First-principles data

crystal  space group  case  theory  remark  result  experiment
monoclinic ordered Ge0.125Si0.875  Cm  under an applied pressure of 1 GPa  PET-MAD-S 1.6 (machine-learned potential)  -  lowest q = 0 optical phonon frequency ν_opt (minus sign if imaginary) 101.5 1/cm  -
zinc-blende InP  F-43m  -  MACE-MPA-0 (machine-learned potential)  -  Hill-averaged shear modulus GH 28.54 GPa; Hill Young's modulus EH 75.22 GPa; elastic stiffness c11 92.91 GPa; elastic stiffness c12 56.73 GPa; elastic stiffness c44 38.75 GPa; isotropic Poisson ratio (VRH) 0.318  shear modulus 34 GPa, Young's modulus 89 GPa, C11 101 GPa, C12 56 GPa, C44 45.6 GPa (zincblende, 300 K), Poisson's ratio 0.36
tin monosulfide (SnS)  -  isolated sheet  DFT-LDA  -  in-plane ⟨Y2D⟩ 33.10 N/m  -
tetragonal molybdenum monoboride (MoB)  I4_1/amd  -1.2% (110) biaxial strain  PET-OMAD-S (machine-learned potential)  -  volume per atom 10.0 Å³ per atom  unstrained MoB (I41/amd): volume 10.23 Å³/atom (diffraction)
tetragonal zirconium germanate (ZrGeO4)  I-4m2  -  DFT (PBE)  -  ε(0) 14.5  -
tetragonal Ba2ZrSnO6  P4/mmm  -  DFT (PBE)  -  E_form -2.75 eV/atom  -
rhombohedral ordered In0.5Al0.5P0.5As0.5  R3m  +1% (0001) biaxial strain  DFT (PBEsol)  without LO-TO splitting  ω_max(Γ) 366 1/cm  -
tetragonal KCdSb  P4/nmm  uniaxial strain ∥ [110]: +0.75%  DFT (PBEsol)  -  total energy per atom referenced to zero strain 0.183 meV atom⁻¹; stress along the uniaxial loading direction (positive for tension) 0.254 GPa  -
rhombohedral BiAl3O6  R3  -  DFT (PBEsol)  -  average electron effective mass 0.62 m_e  -
trigonal In6P5As  P3m1  -  GFN1-xTB (tight binding)  -  elastic stiffness c44 18.09 GPa; isotropic Poisson ratio (VRH) 0.342; empirically predicted hardness HV 3.482 GPa; isotropic aggregate VP 4.503 km s⁻¹; transverse acoustic velocity vT in polycrystalline form 2.208 km s⁻¹; ΘD (elastic) 246.5 K  -
rock-salt magnesium sulfide  -  -  DFT (PBEsol)  -  volume per atom 17.4 Å³ per atom  volume 17.61 Å³/atom (diffraction)
4H-SiC  P63mc  +1.6% biaxial strain in the (11-20) plane  EDIP (force field)  -  total energy per atom referenced to zero strain 8.033 meV atom⁻¹; mean in-plane stress (negative in compression) 7.610 GPa  -
Janus SnSSe  P3m1  -  rSCAN  doubtful: it includes the strain energy of another functional's geometry  E_form -0.43 eV/atom  -
HgCr2S4  Fd-3m  -  PET-OMat-S (machine-learned potential)  -  volume per atom 19.7 Å³ per atom  -
rhombohedral ordered AgTa0.5Nb0.5O3  R3  +4.5% (0001) biaxial strain  HSE06@PBE  -  theoretical minimum vertical band gap 3.513 eV  -
tetragonal Bi2RuVO6  P4/mmm  -  r2SCAN meta-GGA  doubtful: the run may have ended in a false, metastable or unconverged electronic or spin state  magnetization M 0.00 μ_B/atom  -
tetragonal FePt2Ni5  P4/mmm  -  EAM (force field)  -  lowest q = 0 optical phonon frequency ν_opt (minus sign if imaginary) 72.79 1/cm  -
Cd2SnSiO6  R3  -3.6% biaxial strain in the (10-10) plane  HSE06@PBE  -  theoretical band gap 3.36 eV  -
hexagonal MgAu2Al  P6_3/mmc  uniaxial strain ∥ [0001]: -3%  r2SCAN meta-GGA  -  stress along the uniaxial loading direction (positive for tension) -5.473 GPa  -
rhombohedral PtNiTe2  R3m  -0.5% (0001) biaxial strain  DFT-LDA  -  volume per atom 20.3 Å³ per atom  -
trigonal Ga2AlAs2Sb  P3m1  -  DFT (PBE)  -  volume per atom 25.8 Å³ per atom  -
hexagonal KSrCO3F  P-6m2  +2% (0001) biaxial strain  GLLB-SC  -  average electron effective mass 0.65 m_e  -
pre-perovskite lead titanate  I4/m  -  r2SCAN meta-GGA  -  average electron effective mass 1.10 m_e  -
boron antimonide (BSb)  -  isolated sheet  PET-MAD-S 1.6+D3(BJ) (machine-learned potential)  -  in-plane ⟨Y2D⟩ 92.98 N/m  -